First-principles data

crystal, space group, case, method, remark, result, experimental value
trigonal Hg2SeS, P3m1, -, PBE+D3(BJ), -, calculated bandgap 0.00 eV, -
γ-Ni3Mo, -, -, DFT-PBE, -, enthalpy of formation -0.10 eV per atom, -
orthorhombic HgZnS2, Pmn21, -, DFT-PBE, -, electron effective mass 0.10 mₑ, -
MoSTe, -, "sheet, two layers, turned 180°, S over a hollow", PBE+D3(BJ), -, interlayer binding energy of the bilayer 0.528 J/m^2, -
orthorhombic NbTaN2, Pmm2, -, LAK, doubtful: it includes the strain energy of another functional's geometry, enthalpy of formation -1.27 eV per atom, -
Ti2AlBi, Pmma, -, DFT (LDA), doubtful, cell volume per atom 18.0 Å^3/atom, -
tungsten ditelluride (WTe2), -, 2D sheet, WC, -, electron affinity χ 3.65 eV, -
Hf2N2IBr, -, "sheet, two layers, parallel, I over Br", HSE06@PBE, doubtful, VBM depth below vacuum 5.82 eV, -
monoclinic Co2PtIrSi4, Pm, "m/n superlattice, m = 2, n = 2", DFT-PBE, -, mass per unit volume 9.659 g/cc; avg. NN distance rNN 2.310 angstrom; unit-cell parameter a 6.063 angstrom; lattice constant b 3.260 angstrom; unit-cell parameter c 10.74 angstrom; conventional unit cell angle β 90.04 °, -
trigonal PdAg, P3m1, "m/n superlattice, m = 2, n = 2", DFT-PBE, -, cell volume per atom 16.5 Å^3/atom, -
orthorhombic Al4GaInP2As4, Pmm2, "m/n superlattice, m = 1, n = 1", DFT (LDA), -, electron effective mass 0.10 mₑ, -
cubic MoZnSrBaO6, F-43m, "m/n superlattice, m = 1, n = 1", HSE06@PBE, -, calculated bandgap 4.08 eV, -
orthorhombic Ni2Pt4CoFe, Pmmm, "m/n superlattice, m = 2, n = 2", DFT-PBEsol, -, cell volume per atom 13.0 Å^3/atom, -
monoclinic ZnCdMg2Se4, C2/m, -, DFT-r2SCAN, -, calculated bandgap 0.99 eV, -
cadmium chloride (CdCl2), -, "2D sheet, 2L, parallel, top-layer Cl over bottom-layer Cd", r2SCAN+rVV10, -, VBM depth below vacuum 8.37 eV, -
MoSeTe, -, "2D sheet, double layer, interlayer rotation 180°, Se at the Mo top site", PET-MAD-S 1.6+D3(BJ) (machine-learned potential), -, interlayer binding energy of the bilayer 0.439 J/m^2, -
niobium diselenide (NbSe2), -, "2D sheet, 2L, θ = 180°, Se atop Se", DFT (LDA), -, average DOS within approximately ±0.2 eV of the Fermi level 0.896 states/eV per atom, -
molybdenum ditelluride (MoTe2), -, "2D sheet, bilayer, parallel stacking, Te over Te", DFT-r2SCAN, -, electron affinity χ 3.80 eV, -
hexagonal TiZr, P-6m2, "m/n superlattice, m = 1, n = 1", PET-MAD-S 1.6 (machine-learned potential), -, cell volume per atom 20.7 Å^3/atom, -
trigonal NbTaSi2C4, P3m1, "m/n superlattice, m = 2, n = 2", DFT-PBEsol, -, cell volume per atom 12.1 Å^3/atom, -
cubic LaAlO3, -, -, DFT-PBEsol, -, cell volume per atom 10.7 Å^3/atom, volume 11.11 Å³/atom (diffraction)
Re3Ga, I4/mmm, -, DFT-r2SCAN, -, enthalpy of formation 0.25 eV per atom, -
trigonal cobalt ditelluride (CoTe2), P-3m1, -, DFT-PBE, -, average DOS within approximately ±0.4 eV of the Fermi level 0.530 states/eV per atom, -
cubic ReScCaSrO6, F-43m, "m/n superlattice, m = 1, n = 1", WC, doubtful, magnetization M 0.06 μ_B/atom, -
trigonal NiCoMn2Si2, P-3m1, "m/n superlattice, m = 2, n = 2", DFT-PBEsol, -, average DOS within approximately ±0.4 eV of the Fermi level 0.715 states/eV per atom; spin polarization near the Fermi level -16.97 %; maximum local spin moment 2.401 Bohr magnetons, -
BiSbTe3, -, 2D sheet, DFT (LDA), -, calculated smallest valence-to-conduction band gap at the same k-point 0.994 eV, -
LiBiTe2, I41/amd, -, r2SCAN+rVV10, -, electron effective mass 0.06 mₑ, -
monoclinic FeSeS, P2/m, "m/n superlattice, m = 1, n = 1", PET-OMat-S+D3(BJ) (machine-learned potential), -, enthalpy of formation -0.56 eV per atom, -
Pb3CdSe2S2, R-3m, 4 + 4 superlattice, DFT-PBEsol, -, direction-averaged hole mass mh (harmonic mean) 0.281 mₑ, -
hexagonal Au3Ag3Li2, P-6m2, "m/n superlattice, m = 1, n = 1", PET-MAD-S 1.6 (machine-learned potential), -, elastic-constant Debye temperature TD 177.6 K, -
MgSiS3, -, "2D sheet, 2L, parallel, top-layer S over bottom-layer Si", DFT (LDA), doubtful, vacuum work function 5.19 eV, -
wurtzite mercury telluride, P63mc, -, PBE0, "doubtful: the k-mesh, or the interpolation on it, may be too coarse", calculated bandgap 0.62 eV, HgTe (F-43m): band gap 0.0 eV (300 K)